Calculated properties

compound & symmetry & system & method & remark & volume [Å³ per atom] & observed \\
\hline
NiCu9Al2 & P-3m1 & at 2.5 GPa & rev-vdW-DF2 & - & 12 & - \\
Co-Ag-Cu compound CoAgCu$_2$ & Pmm2 & uniaxial [001] strain of -1.6% & AM05 & - & 12 & - \\
Hf$_2$SnO$_6$ (hafnium tin oxide) & Immm & - & SevenNet-l3i5 (machine-learned potential) & - & 11 & - \\
ScBN$_2$ & P$\bar{6}$m2 & - & r2SCAN+rVV10 & - & 11 & - \\
fluorite cadmium fluoride & Fm$\bar{3}$m & - & BLYP & - & 14 & volume 13.03 Å³/atom (diffraction) \\
Sr$_2$TiPbO$_6$ (strontium titanium lead oxide) & P4/mmm & - & PBEsol & - & 13 & - \\
sarcopside-type Ni$_3$P$_2$O$_8$ & - & uniaxial [010] strain of +2% & PBEsol & - & 11 & unstrained Ni3P2O8 (P21/c): volume 10.65 Å³/atom (diffraction) \\
Ni-Cu-Al compound NiCuAl$_2$ & P4/mmm & biaxially strained by -1% in the (100) plane & PBEsol & - & 12 & - \\
TlGaSeTe & P$\bar{6}$m2 & uniaxial [1$\bar{1}$00] strain of -0.75% & PBE+D3(BJ) & - & 30 & - \\
lonsdaleite silicon & - & - & LDA & - & 20 & Si (Fd-3m): volume 20.02 Å³/atom (diffraction) \\
ordered Sc$_{0.75}$In$_{0.25}$N & Pmmm & - & PBE & - & 12 & - \\
BaMnPBi & I4/mmm & uniaxial [001] strain of -3% & MACE-MPA-0 (machine-learned potential) & not the ground state & 27 & - \\
Ta-Al compound Ta$_3$Al$_5$ & Pmmm & - & PW91 & - & 16 & - \\
AuCoSe$_2$ (gold cobalt selenide) & Amm2 & - & PBE & doubtful & 23 & - \\
AgInAsCl & I212121 & +1% biaxial strain in the (001) plane & PBE & - & 30 & - \\
Cs$_2$AuMnCl$_6$ (cesium gold manganese chloride) & P$\bar{3}$m1 & at 4 gigapascals & PET-OMat-S (machine-learned potential) & - & 25 & - \\
ordered In$_{0.5}$Al$_{0.5}$Sb & Pmn2$_1$ & biaxially strained by +1.5% in the (100) plane & PBE & - & 34 & - \\
lithium sulfide (Li$_2$S) & Pn$\bar{3}$m & - & MACE-MPA-0 (machine-learned potential) & - & 24 & Li2S (Fm-3m): volume 15.62 Å³/atom (diffraction) \\
cubic barium zirconate & Pm$\bar{3}$m & at 6 gigapascals & rigid-ion Morse (force field) & - & 14 & BaZrO3 (Pm-3m) at ambient pressure: volume 14.73 Å³/atom (diffraction) \\
hcp silver & - & - & AM05 & - & 17 & volume 17.81 Å³/atom (diffraction) \\
ordered Mo$_{0.75}$W$_{0.25}$Te$_2$ & Imm2 & biaxially strained by -1% in the (010) plane & r2SCAN+rVV10 & - & 25 & - \\
TaNbN (tantalum niobium nitride) & P3m1 & uniaxial [0001] strain of -1% & PBEsol & - & 13 & - \\
Pb4SSe3 & Pmmm & - & PET-OMAD-S (machine-learned potential) & - & 28 & - \\
Al2SeS & P-3m1 & - & PBE+D3(BJ) & doubtful & 23 & - \\